Within r2SCAN meta-GGA, AuIn<sub>4</sub>AlSe<sub>8</sub> (P-42m) is found to have a formation energy of -0.66 eV/atom.
Hf<sub>2</sub>Ta<sub>2</sub>C<sub>3</sub>N (Pmmm) was studied in DFT (PBEsol), where its lattice constant a equals 3.194 Å, its lattice constant b equals 4.466 Å, its lattice constant c equals 6.402 Å, its density equals 13.98 g/cm³ and its mean distance to the nearest neighbour equals 2.217 Å.
Within DFT (PBEsol), FeCuP (P4/nmm) (remark: without LO-TO splitting) is found to have a highest zone-center phonon frequency of 433 cm-1.
A15 V<sub>3</sub>Al was studied in rSCAN, where its density of states within about 0.2 eV of the Fermi level equals 1.126 states/eV per atom, its spin polarisation near the Fermi level equals -26.86 % and its largest spin moment on one atom equals 0.518 μB.
Within DFT (PBEsol), PbCd<sub>5</sub>Te<sub>5</sub>S (R3) is found to have a formation energy of -0.34 eV/atom.
Y5RuAl4 (P4/mmm) (on the lattice of Sc5RuAl4) was studied in r2SCAN meta-GGA, where its density of states within about 0.2 eV of the Fermi level equals 0.266 states/eV per atom.
Within MS1, Si2CSn (Fmm2) (+1.2% biaxial strain in the (001) plane) is found to have a volume of 19.1 Å³/atom.
Cs<sub>2</sub>K<sub>2</sub>SSe (R3m) was studied in DFT (PBEsol), where its volume equals 40.6 Å³/atom.
M'-type LuTaO<sub>4</sub> was studied in r2SCAN meta-GGA, where its static dielectric constant equals 18.0. When LuTaO4 (P2/c) is measured, the static permittivity is 16.2 (M'-type fergusonite, P2/a, ceramic, 300 K, infrared reflectivity fit).
Within PET-MAD-S 1.6 (machine-learned potential), CaAuN (P42/mmc) is found to have a bulk modulus of 92 GPa.
Zr2Zn2Sn (Cmmm) was studied in vdW-DF3-opt1, where its density of states within about 0.2 eV of the Fermi level equals 0.458 states/eV per atom.
Pt<sub>5</sub>Au (P4/mmm) (at 10 GPa) was studied in DFT (PBEsol) (remark: without LO-TO splitting), where its highest zone-center phonon frequency equals 208 cm-1.